Computed values

| crystal | case | measured | theory | remark | calculated minimum direct band gap [eV] |
|---|---|---|---|---|---|
| wurtzite indium arsenide | strained +6.75% in shear between [0001] and [11̄00] | InAs (wurtzite, P63mc): band gap 0.44 eV (nanostructure, 300 K, polarized photocurrent spectroscopy) | r2SCAN0 | doubtful | 1.255 |